Calculated properties

According to r2SCAN+rVV10, InSbO3 [R3m] has an energy of formation of -1.59 eV/atom.
According to DFT-PBEsol, SrBiAsO₆ [P312, #149] (+2.4% biaxial strain parallel to (0001)) (remark: without LO-TO splitting) has a top optical phonon of 625 cm-1.
At the r2SCAN+D3(BJ) level, PtAgCu [P3m1] shows an energy of formation of -0.05 eV/atom.
According to DD-r2SCANH, TlIO₃ [R3m, #160] has a calculated band gap of 4.60 eV.
According to N12, MgZnHfTiN4 [P2/m] has a shear modulus (Hill average) of 122.9 GPa, a Young's modulus (Hill average) of 309.1 GPa, a highest zone-centre vibration of the computed cell of 685.8 cm⁻¹, a Poisson's ratio (Hill average) of 0.258, a longitudinal speed of sound in a polycrystal of 7.042 km/s and a transverse speed of sound in a polycrystal of 4.022 km/s.
According to PBEsol+DMFT, Co₅Al₄Pb [P4/mmm, #123] has a largest lasting moment of a d shell in the paramagnet of 0.269 μB, a largest instantaneous moment of a d shell of 1.356 μB and a mass enhancement of the quasiparticles of 1.510.
According to DFT-PBEsol, K₃Cd₂Cl₇ [I4/mmm, #139] has a volume of 28.3 Å³/atom.
At the PET-OMat-S (machine-learned potential) level, ZrTiSi [I4/mmm, #139] (+1.2% biaxial strain parallel to (001)) shows a volume of 17.9 Å³/atom.
At the DFT-r2SCAN level, In2GaBSb2As2 [Pmm2] shows a density of 5.646 g/cm³, a mean distance to the nearest neighbour of 2.425 Å, a lattice constant a of 4.112 Å, a lattice constant b of 8.339 Å, a lattice constant c of 6.034 Å and a mean distance from the As site to its first shell of neighbours of 2.478 Å.
According to rVV10, InGaTe2I2 [P1] has a volume of 37.6 Å³/atom.
At the PET-OMat-S (machine-learned potential) level, Na2AcYTeS3 [Pm] shows a bulk modulus of 35 GPa.
According to PBEsol+DMFT, T′-La₂CuO₄ (-2.25% biaxial strain parallel to (100)) has a largest lasting moment of a d shell in the paramagnet of 0.162 μB, a largest instantaneous moment of a d shell of 0.737 μB and a mass enhancement of the quasiparticles of 1.508.
According to DFT-r2SCAN, zircon-type YVO₄ (P = 3 GPa) (remark: without LO-TO splitting) has a top optical phonon of 933 cm-1. In experiments on YVO4 (I41/amd) at ambient pressure, the highest zone-centre phonon is 891 cm⁻¹ (powder, FT-Raman).
At the DFT-PBEsol level, TiMoSi₂ [Pmn2₁, #31] shows an energy of formation of -0.60 eV/atom.
At the rVV10 level, Cu₂SnCl₆ [R3, #146] (+3% biaxial strain parallel to (0001)) shows a lowest optical phonon at the zone centre (negative if imaginary) of 61.26 cm⁻¹.
At the DFT-r2SCAN level, MgPtGa₃ [I4mm, #107] shows a density of states within about 0.2 eV of the Fermi level of 0.319 states/eV per atom, a Drude plasma energy (mean over directions) of 6.293 eV, a Drude plasma energy (in the basal plane) of 7.013 eV, a Drude plasma energy (along c) of 4.524 eV, a resistivity times mean free path, ρλ (mean over directions) of 12.09 10⁻¹⁶ Ω m² and a resistivity times mean free path, ρλ (in the basal plane) of 9.964 10⁻¹⁶ Ω m².
At the DFT-r2SCAN level, La₄Ti₃O₁₂ [R3̄, #148] (+0.75% biaxial strain parallel to (0001)) shows a strain normal to the (0001) plane of -0.577 %.
According to DFT-PBEsol, ordered Ti₀.₂₅Hf₀.₂₅Zr₀.₅ [P4/mmm, #123] (fixed ScHfZr₂ cell) has a resistivity times mean free path, ρλ (in the basal plane) of 6.255 10⁻¹⁶ Ω m² and a resistivity times mean free path, ρλ (along c) of 6.435 10⁻¹⁶ Ω m².
According to SCAN+rVV10, InGaAsSb [P3m1, #156] has a density of states within about 0.2 eV of the Fermi level of 0.087 states/eV per atom.
At the DFT-PBEsol level, Mn₃FeNi₂ [P4/mmm, #123] (+3% equibiaxial strain in (110), other strain components zero) shows a lowest optical phonon at the zone centre (negative if imaginary) of 127.2 cm⁻¹.
According to DFT-r2SCAN, Ga₅As₄Bi [Imm2, #44] has a lowest optical phonon at the zone centre (negative if imaginary) of 41.06 cm⁻¹.
At the DFT-r2SCAN level, NiCu₂ [P3̄m1, #164] shows a volume of 11.0 Å³/atom.
According to HSE06+D3(BJ), ScBi₃Se₂Te₄ [Pm, #6] has a mean electron mass of 0.26 m_e.
At the DFT-r2SCAN level, MnFePt₂Ni₈ [C2/m, #12] shows a mean distance from Mn to its 12 nearest neighbours of 2.593 Å and a mean distance from Fe to its 12 nearest neighbours of 2.574 Å.